DFT results

We ran PBEsol+D3(BJ) on SrCdCu4O6 in Pmm2 (remark: doubtful: it includes the strain energy of another functional's geometry) and found that its heat of formation is -1.05 eV/atom.

We ran r2SCAN meta-GGA on Sc2ZrN3 in I4/mmm and found that its computed electronic band gap is 0.00 eV.

When Cu4Mg2SiGeS8 in Pm is calculated with HSE06 hybrid DFT, the average nearest-neighbor distance at the 4-coordinate Mg site is 2.464 Å.

We ran DFT (PBEsol) on La3GaO in P4/mmm and found that its elastic modulus C33 is 54.52 GPa, its elastic modulus C44 is 43.77 GPa, its isotropically averaged Drude plasma energy is 4.309 eV, its intraband plasma frequency ωp (E ∥ ab) is 4.706 eV, its intraband plasma frequency ωp (E ∥ c) is 3.377 eV and its ρ0λ averaged over transport directions is 12.21 10⁻¹⁶ Ω m².

We ran HSE06 hybrid DFT on Cs2Li2SeTe in P4mm and found that its computed electronic band gap is 3.13 eV.

When Ti5Te in Cmmm (external pressure of 4 GPa) is calculated with DFT (PBEsol), the volume is 16.6 Å^3/atom.

When NaRhS2 in P-3m1 is calculated with DFT (PBEsol), the electron effective mass is 0.35 m_e.

We ran DFT (PBEsol) on Cd3MgS3Te in P3m1 and found that its bulk modulus K is 53 GPa.

We ran PET-OMat-S (machine-learned potential) on Ni2CuAl3 in P-3m1 (remark: without LO-TO splitting) and found that its highest optical phonon frequency at Γ is 330 cm⁻¹.

When VW2MoSi8 in P4/mmm is calculated with DFT-LDA, the volume is 13.0 Å^3/atom.

When coloradoite (HgTe) is calculated with DFT-LDA, the volume is 33.2 Å^3/atom. In the lab, it shows a volume of 33.50 Å³/atom (diffraction).

When L12 TiPd3 in Pm-3m (+3% uniaxial strain along [111], other dimensions held) is calculated with MEAM (force field) (remark: without LO-TO splitting), the highest optical phonon frequency at Γ is 252 cm⁻¹.

When Zn2Y6Ga3Si in I4mm (using the Mg2Y6Ga3Si cell parameters) is calculated with DFT (PBEsol), the lowest zone-center optical phonon frequency (negative if imaginary) is 69.90 cm⁻¹.

We ran r2SCAN+D3(BJ) on Y3CuO6 in P2/m and found that its electron effective mass is 1.53 m_e.

We ran MVS on LaBi4AgS8 in R3m and found that its electron effective mass is 0.90 m_e.

We ran N12 on Ti2NbC2Si in P6_3mc and found that its volume is 11.8 Å^3/atom.

We ran r2SCAN+D3(BJ)-ATM on AgIn2Ga3S4Se4 in P2 and found that its electron effective mass is 0.19 m_e.

We ran HSE06 hybrid DFT on Nb2MoW in Imm2 and found that its volume is 16.5 Å^3/atom.

When CaO in Cmcm is calculated with OFR2, the volume is 14.7 Å^3/atom. Measurements on CaO (Fm-3m) find a volume of 13.97 Å³/atom (293 K, diffraction).

When L12 PtNi3 in Pm-3m (biaxial ε∥ = +1.5%, (001) plane) is calculated with r2SCAN+rVV10, the density of electronic states g(E) within roughly 0.2 eV on either side of the Fermi level is 1.228 states/eV per atom, the Fermi velocity averaged over the Fermi surface is 2.973 10⁵ m/s, the near-EF spin polarization is -74.58 %, the maximum local spin moment is 0.888 μB, the total energy per atom referenced to zero strain is 4.981 meV per atom and the average in-plane normal stress (+ tensile, − compressive) is 4.257 GPa.

When HfZr2Se3Te3 in P3m1 (at 3 GPa) is calculated with HSEsol, the computed electronic band gap is 0.00 eV.

When HfTiMnAu in P4mm (using the HfTiMnNi cell parameters) is calculated with r2SCAN meta-GGA (remark: without LO-TO splitting), the highest optical phonon frequency at Γ is 355 cm⁻¹.

We ran HSE06 hybrid DFT on LaAuZn2Ga in I-4m2 (remark: without LO-TO splitting) and found that its highest optical phonon frequency at Γ is 204 cm⁻¹.

When IrGe2 in Fm-3m is calculated with HISS+SOC, the computed electronic band gap is 0.00 eV.

We ran r2SCAN meta-GGA on BaAu2SiSe2Te2 in C2 and found that its electron effective mass is 0.48 m_e.

When Ra4As3PH4 in R3m is calculated with DFT (PBEsol), the aggregate shear-wave velocity VS is 1.622 km/s and the Debye characteristic temperature from elastic data is 179.4 K.

We ran PET-OMat-S (machine-learned potential) on Sc6AlN7 in R-3 and found that its polycrystalline shear modulus in the Voigt-Reuss-Hill approximation is 145.5 GPa, its Young's modulus (Voigt–Reuss–Hill average) is 350.6 GPa, its elastic modulus C11 is 402.1 GPa, its elastic modulus C12 is 101.3 GPa, its elastic modulus C13 is 89.22 GPa and its elastic modulus C33 is 417.4 GPa.

When Ir3PtGe4 in P4/mmm is calculated with r2SCAN meta-GGA, the volume is 14.8 Å^3/atom.

When Zr3PbO8 in I-42m is calculated with r2SCAN meta-GGA, the average high-frequency dielectric constant is 5.498, the polarization-averaged long-wavelength refractive index is 2.345 and the birefringence (ne − no) is -0.156.

We ran PET-OMat-S+D3(BJ) (machine-learned potential) on CsAgCdTe2 in I-4m2 and found that its volume is 32.9 Å^3/atom.

We ran WC on Rb2YH5 in I4mm (remark: without LO-TO splitting) and found that its highest optical phonon frequency at Γ is 1331 cm⁻¹.

We ran HSE06 hybrid DFT on Sc4Cu4O4SSe3 in P4mm and found that its computed lowest direct bandgap is 2.452 eV.